When tetragonal ScBaSiF in P4/nmm, no. 129 is calculated with r²SCAN (remark: doubtful), the hole effective mass (harmonic mean over directions) is 1.125 m_e.
When wolframite indium tantalate (+1% biaxial strain in the (010) plane) is calculated with PBEsol (remark: doubtful), the hole effective mass (harmonic mean over directions) is 1.978 m_e.
When orthorhombic Ge2H6O2S in Cmcm, no. 63 (-2.25% uniaxial strain along [010]) is calculated with MS0 (remark: doubtful), the hole effective mass (harmonic mean over directions) is 1.629 m_e.
We ran r²SCAN on triclinic AuCdF5 in P-1, no. 2 (-0.75% biaxial strain in the (001) plane) and found that its hole effective mass (harmonic mean over directions) is 1.905 m_e, its elastic strain energy is 0.408 meV atom⁻¹ and its ⟨σ∥⟩ (tension positive) is -0.546 GPa.
When tetragonal ZnLiKTe2 in I-4m2, no. 119 is calculated with WC (remark: doubtful), the hole effective mass (harmonic mean over directions) is 0.632 m_e.
When monoclinic CH3Br in P21/c, no. 14 is calculated with PBEsol+D3(BJ), the hole effective mass (harmonic mean over directions) is 2.563 m_e.
When HfSnO4 in Pm is calculated with r²SCAN (remark: doubtful: the cells may differ in a second way, such as a distortion that only some of them made, so their differences needn't come from the stated change), the hole effective mass (harmonic mean over directions) is 1.425 m_e.
We ran PBEsol on tetragonal bismuth oxyselenide (Bi2O2Se) in I4/mmm, no. 139 (+1.5% uniaxial strain along [100], other dimensions held) (remark: doubtful: the gap is so narrow that the bands may be inverted) and found that its hole effective mass (harmonic mean over directions) is 0.467 m_e. Experiment gives unstrained Bi2O2Se (I4/mmm) a hole mass of 2.41 m_e (single crystal, longitudinal, ARPES).
When orthorhombic GaZnNO in Pca21, no. 29 (-1.5% uniaxial strain along [100]) is calculated with PBEsol, the hole effective mass (harmonic mean over directions) is 0.434 m_e, the elastic strain energy is 1.697 meV atom⁻¹ and the axial stress under uniaxial loading (tensile positive) is -2.987 GPa.
When triclinic C6H5BrN2 in P-1, no. 2 (at 1 GPa) is calculated with HSE06+D3 (remark: doubtful), the hole effective mass (harmonic mean over directions) is 3.729 m_e.
When tetragonal ScCs2I5 in P4/mmm, no. 123 (+1.5% uniaxial strain along [001], other dimensions held) is calculated with optB86b-vdW (remark: doubtful), the hole effective mass (harmonic mean over directions) is 0.971 m_e.
We ran TASK on monoclinic LuSr2SbO6 in C2/m, no. 12 (remark: doubtful) and found that its hole effective mass (harmonic mean over directions) is 1.421 m_e.